First-principles data

| compound | space group | system | method | remark | maximum zone-center phonon frequency (no LO-TO splitting) [cm⁻¹] | measured |
|---|---|---|---|---|---|---|
| 2H-SiC | P63mc | +1.5% biaxial strain in the (0001) plane, other dimensions held | PBEsol | without LO-TO splitting | 808 | unstrained SiC (3-layer polytype, F-43m): highest zone-centre phonon 795 cm⁻¹ (Raman) |
| Al3BiAsSb | P3m1 | - | PBEsol | without LO-TO splitting | 347 | - |
| trigonal HfMgCu₂O₄ | P3̄m1 | - | MACE-MPA-0 (machine-learned potential) | without LO-TO splitting | 729 | - |
| hexagonal GaInS₂ | P6̄m2 | - | PBE+D3(BJ) | without LO-TO splitting | 332 | - |
| cubic MgSr | Pm3̄m | at 2 GPa | PET-MAD-S 1.6 (machine-learned potential) | without LO-TO splitting | 190 | - |
| tetragonal Zn₂SSe | P4̄m2 | - | PBE | without LO-TO splitting | 270 | - |
| In₂TeSe | - | 2D form, -1% uniaxial strain in its plane, at right angles to a shortest lattice vector | SevenNet-l3i5 (machine-learned potential) | without LO-TO splitting | 194 | - |
| monoclinic Ru₃PtGeSi₃ | Pm | - | PET-OMat-S (machine-learned potential) | without LO-TO splitting | 406 | - |
| monoclinic SnSi₂O₆ | C2 | +3% uniaxial strain along [100], other dimensions held | PET-MAD-S 1.6 (machine-learned potential) | without LO-TO splitting | 1069 | - |
| Cd2SeTe | R3m | - | r²SCAN | without LO-TO splitting | 173 | - |
| rhombohedral C (carbon) | R3̄m | -1.6% biaxial strain in the (0001) plane | LDA | without LO-TO splitting | 1709 | unstrained C (diamond, Fd-3m): highest zone-centre phonon 1332 cm⁻¹ (single crystal, Raman) |
| tetragonal Zn₃S₂Te | I4̄m2 | -3% biaxial strain in the (001) plane | r²SCAN | without LO-TO splitting | 322 | - |
| trigonal Zn₄Hg₄S₇Se | P3m1 | - | PBE | without LO-TO splitting | 313 | - |
| orthorhombic In₃Au₃Sb₂ | Pmm2 | - | MACE-MPA-0 (machine-learned potential) | without LO-TO splitting | 155 | - |
| hcp palladium | - | +6.75% shear strain between [1-100] and [0001] | PBEsol | without LO-TO splitting | 229 | - |
| rhombohedral AlScBi₂O₆ | R3 | - | SevenNet-l3i5 (machine-learned potential) | without LO-TO splitting | 671 | - |